Computed values

| Crystal | Symmetry | Case | experiment | Theory | Remark | Result |
|---|---|---|---|---|---|---|
| GeSb2Se2Te2 | R3m | - | - | rev-vdW-DF2 | - | unit-cell parameter a 4.169 Å; c-axis lattice parameter 38.61 Å; theoretical density 6.253 g cm⁻³; nearest-neighbor distance averaged over all atoms 2.905 Å; mean interlayer d-spacing 12.87 Å |
| monoclinic CoGe | C2/m, no. 12 | - | a = 11.65, b = 3.807, c = 4.945 Å (on the paper's own axes), density 8.24 g/cm³ (Ni3Sn4 type, pycnometric) | DFT-LDA | - | unit-cell parameter a 11.44 Å; b 3.672 Å; c-axis lattice parameter 4.821 Å; theoretical density 8.753 g cm⁻³; nearest-neighbor distance averaged over all atoms 2.342 Å; conventional unit cell angle β 99.49 deg |
| tetragonal Ni3Co4Fe7 | P4/mmm, no. 123 | - | - | GGA-PBEsol | - | unit-cell parameter a 2.854 Å; c-axis lattice parameter 18.90 Å |
| hexagonal Ge3Si3N8 | P-6, no. 174 | carbon substitutional on nitrogen (CN) (next to 3 Ge), 1 out of 16 | - | GGA-PBEsol | - | unit-cell parameter a 7.888 Å; c-axis lattice parameter 2.986 Å; average nearest-neighbor distance at the 3-coordinate dopant site 1.889 Å; change in cell volume per atom 1.142 % |
| Hf3ZrS5Se3 | Pm | - | - | PBE+D3(BJ) | - | unit-cell parameter a 6.336 Å; b 3.659 Å; c-axis lattice parameter 11.75 Å |
| hR3-CaSi2 | - | -1.2% biaxial strain in the (0001) plane | unstrained CaSi2 (3-layer polytype, R-3m): a = 3.825, c = 15.882 Å (powder X-ray diffraction) | GGA-PBEsol | - | unit-cell parameter a 3.764 Å; c-axis lattice parameter 15.74 Å |
| Ta4NbN5 | Amm2 | - | - | GGA-PBEsol | - | unit-cell parameter a 2.870 Å; b 2.928 Å; c-axis lattice parameter 25.36 Å |
| CoNiSi4 | P4/mmm | Cu substituting for Ni, 1 in 4 | - | GGA-PBE | - | unit-cell parameter a 3.826 Å; c-axis lattice parameter 5.392 Å; average nearest-neighbor distance at the 8-coordinate dopant site 2.398 Å; change in cell volume per atom 1.235 % |
| rhombohedral Ta2NbTi2C5 | R3m, no. 160 | hafnium substitutional on tantalum (HfTa) (site 2 of 2), doped with 16.7% hafnium | - | GGA-PBE | - | unit-cell parameter a 3.142 Å; c-axis lattice parameter 38.33 Å; average nearest-neighbor distance at the 6-coordinate dopant site 2.258 Å; change in cell volume per atom 0.704 % |
| covellite CuS | - | antimony substitutional on copper (SbCu) (3-fold site), doped with 5.56% antimony | - | r²SCAN | doubtful: the cell's symmetry or starting geometry may have kept it from a lower structure | unit-cell parameter a 3.852 Å; c-axis lattice parameter 16.21 Å; average nearest-neighbor distance at the 3-coordinate dopant site 2.528 Å; change in cell volume per atom 3.351 % |
| hexagonal ZnSe | - | arsenic substitutional on selenium (AsSe), +0.75% (0001) epitaxial strain, dopant fraction 1/18 | - | GGA-PBEsol | - | unit-cell parameter a 4.009 Å; c-axis lattice parameter 6.523 Å; average nearest-neighbor distance at the 4-coordinate dopant site 2.395 Å; change in cell volume per atom 0.199 % |
| trigonal SnSiGe2 | P3m1, no. 156 | bismuth substitutional on germanium (BiGe) (next to 4 Si), 1 out of 16 | - | GGA-PBE | - | unit-cell parameter a 4.214 Å; c-axis lattice parameter 13.77 Å; average nearest-neighbor distance at the 4-coordinate dopant site 2.743 Å; change in cell volume per atom 2.607 % |
| orthorhombic NbMnO4 | Cmmm, no. 65 | - | - | GGA-PBEsol | - | unit-cell parameter a 6.464 Å; b 6.897 Å; c-axis lattice parameter 2.955 Å |
| tetragonal In2Sc2YN5 | I4mm, no. 107 | titanium substitutional on scandium (TiSc) (site 2 of 2), doped with 25% titanium | - | GGA-PBEsol | - | unit-cell parameter a 3.278 Å; average nearest-neighbor distance at the 6-coordinate dopant site 2.259 Å; change in cell volume per atom -0.654 % |
| tetragonal AlGaIn2Sb4 | P-4m2, no. 115 | tin substitutional on antimony (SnSb) (next to 2 Al and 2 In), doped with 6.25% tin | - | GGA-PBEsol | - | unit-cell parameter a 4.453 Å; c-axis lattice parameter 12.78 Å; average nearest-neighbor distance at the 4-coordinate dopant site 2.722 Å; change in cell volume per atom -0.017 % |
| monoclinic HfS3 | P21/m, no. 11 | - | a = 5.114, b = 3.608, c = 8.974 Å (monoclinic ZrSe3-type, powder XRD, on the paper's own axes), density 5.7 g/cm³ | PBE+D3(BJ) | - | unit-cell parameter a 5.045 Å; b 3.573 Å; c-axis lattice parameter 8.876 Å; theoretical density 5.746 g cm⁻³; nearest-neighbor distance averaged over all atoms 2.333 Å; conventional unit cell angle β 97.13 deg |
| ilmenite NbLiO3 | - | - | a = 5.212, c = 14.356 Å (powder, Powder X-ray Rietveld refinement) | GGA-PBEsol | - | unit-cell parameter a 5.195 Å; c-axis lattice parameter 14.17 Å |
| rhombohedral PbSb2Te4 | R-3m, no. 166 | - | a = 4.35, c = 41.712 Å (X-ray diffraction) | rev-vdW-DF2 | - | unit-cell parameter a 4.393 Å; c-axis lattice parameter 41.74 Å; theoretical density 6.861 g cm⁻³; nearest-neighbor distance averaged over all atoms 3.109 Å; mean interlayer d-spacing 13.91 Å |
| orthorhombic Ti2N2O | Cmc21, no. 36 | - | - | GGA-PBE | - | unit-cell parameter a 10.09 Å; b 6.052 Å; c-axis lattice parameter 5.466 Å; theoretical density 2.780 g cm⁻³; nearest-neighbor distance averaged over all atoms 1.859 Å; minimum nearest-neighbour distance 1.825 Å |
| monoclinic Ga2Na2Se3 | C2/m, no. 12 | sulfur substitutional on selenium (SSe) (site 1 of 2), 1 out of 12 | - | GGA-PBE | - | unit-cell parameter a 6.928 Å; b 12.03 Å; c-axis lattice parameter 8.703 Å; average nearest-neighbor distance at the 2-coordinate dopant site 2.385 Å; change in cell volume per atom -1.014 % |
| AlSi2 | R-3m | - | - | GGA-PBEsol | - | unit-cell parameter a 3.635 Å; c-axis lattice parameter 13.57 Å; theoretical density 2.667 g cm⁻³; nearest-neighbor distance averaged over all atoms 2.504 Å; average distance between Al and its 8 nearest neighbours 2.723 Å |
| zircon-type ZrSiO4 | - | - | a = 6.606, c = 5.982 Å (zircon, single crystal, 296 K, single-crystal X-ray diffraction), density 4.7 g/cm³ (zircon, 298 K) | DFT-LDA | - | unit-cell parameter a 6.564 Å; c-axis lattice parameter 5.938 Å; theoretical density 4.759 g cm⁻³; nearest-neighbor distance averaged over all atoms 1.701 Å; average distance between Zr and its 8 nearest neighbours 2.180 Å |
| cubic TiZrBa2O6 | Fm-3m, no. 225 | hafnium substitutional on titanium (HfTi), 1 out of 4 | - | GGA-PBEsol | - | unit-cell parameter a 8.195 Å; average nearest-neighbor distance at the 6-coordinate dopant site 2.052 Å; change in cell volume per atom 1.971 % |
| trigonal TiSiC2 | P3m1, no. 156 | tantalum substitutional on titanium (TaTi) (site 1 of 2), 1 out of 8 | - | GGA-PBE | - | unit-cell parameter a 3.215 Å; c-axis lattice parameter 10.66 Å; average nearest-neighbor distance at the 4-coordinate dopant site 2.042 Å; change in cell volume per atom 0.754 % |
| monoclinic SnSi3CGe3 | Cm, no. 8 | - | - | GGA-PBEsol | - | unit-cell parameter a 12.56 Å; b 3.835 Å; c-axis lattice parameter 6.634 Å; theoretical density 4.564 g cm⁻³; nearest-neighbor distance averaged over all atoms 2.186 Å; conventional unit cell angle β 99.71 deg |
| monoclinic NbTa4C5 | C2/m, no. 12 | titanium substitutional on tantalum (TiTa) (site 2 of 2), 1 out of 12 | - | r²SCAN | - | unit-cell parameter a 10.46 Å; b 3.156 Å; c-axis lattice parameter 7.734 Å; average nearest-neighbor distance at the 6-coordinate dopant site 2.215 Å; change in cell volume per atom -0.532 % |
| monoclinic Sn3GeSi2N8 | Pm, no. 6 | - | - | GGA-PBEsol | - | unit-cell parameter a 8.232 Å; b 3.176 Å; c-axis lattice parameter 8.263 Å |
| rock salt NbC | Fm-3m, no. 225 | zirconium substitutional on niobium (ZrNb), 1 out of 16 | - | GGA-PBEsol | - | unit-cell parameter a 4.461 Å; average nearest-neighbor distance at the 6-coordinate dopant site 2.260 Å; change in cell volume per atom 0.877 % |
| rock salt TiN | - | sulfur substitutional on nitrogen (SN), doped with 25% sulfur | - | GGA-PBE | - | unit-cell parameter a 4.450 Å; average nearest-neighbor distance at the 6-coordinate dopant site 2.225 Å; change in cell volume per atom 14.97 % |
| mullite-type Al4Bi2O9 | - | nitrogen substitutional on oxygen (NO) (site 4 of 4), 1 out of 18 | - | GGA-PBEsol | - | unit-cell parameter a 7.653 Å; b 8.200 Å; c-axis lattice parameter 5.716 Å; average nearest-neighbor distance at the 2-coordinate dopant site 1.837 Å; change in cell volume per atom 0.215 % |
| trigonal Se | - | - | a = 4.36 Å (hexagonal, 298 K) | PBE+D3(BJ) | - | unit-cell parameter a 4.061 Å; c-axis lattice parameter 5.131 Å |
| orthorhombic In3AsSb2 | Imm2, no. 44 | (100) biaxial strain ε = -0.75% (a {110} plane of the underlying cubic structure) | - | GGA-PBEsol | - | unit-cell parameter a 4.486 Å; b 4.546 Å; c-axis lattice parameter 18.93 Å |